First-principles data

Sn3Ge [P-4m2, tetragonal]
functional: r2SCAN
density of states within about 0.4 eV of the Fermi level: 0.073 states/eV per atom
highest zone-centre vibration of the computed cell: 213.6 cm⁻¹
energy of mixing from Ge and Sn in the Fd-3m structure: 40.08 meV/atom

PbNbO3 [Pm-3m, cubic]
functional: LDA
volume: 13.0 Å³/atom

HgF (dimercury difluoride) [I4/mmm, tetragonal]
functional: LDA+SOC
volume: 17.0 Å³/atom
expt.: volume 18.25 Å³/atom (diffraction)

K2AlGaSe4 [I-4]
functional: LAK
formation energy: -1.18 eV/atom

V2Fe [Cmcm, orthorhombic]
functional: PBEsol
volume: 11.8 Å³/atom

Sn2Mn2S3Te [Pm, monoclinic]
functional: HSEsol
remark: doubtful
electron effective mass: 0.40 m_e

Ti3Ru4Cu [R-3m, rhombohedral]
functional: r2SCAN
density: 9.114 g/cm³
mean distance to the nearest neighbour: 2.576 Å
lattice constant a: 4.297 Å
lattice constant c: 20.90 Å
mean distance from the Cu site to its 8 nearest neighbours: 2.645 Å

InAl2BP4 [R3m, rhombohedral], under 4 GPa pressure
functional: PBEsol+SOC
remark: doubtful: the gap is so narrow that the bands may be crossed or inverted
calculated band gap: 0.08 eV

HfZrTiS6 [Cm, monoclinic], uniaxial strain ε = -1.2% along [010]
functional: DD-RSH-CAM
calculated smallest direct gap: 1.483 eV

Ti3TaNb2W3Al3 [Imm2], +2% biaxial strain in the (001) plane, other dimensions held
functional: PBEsol
lowest optical phonon at the zone centre (negative if imaginary): 72.21 cm⁻¹

MgLa2TiO6 [R-3]
functional: r2SCAN
formation energy: -3.56 eV/atom

InAlS2 [C2/m, monoclinic]
functional: vdW-DF3-opt1
density of states within about 0.2 eV of the Fermi level: 0.074 states/eV per atom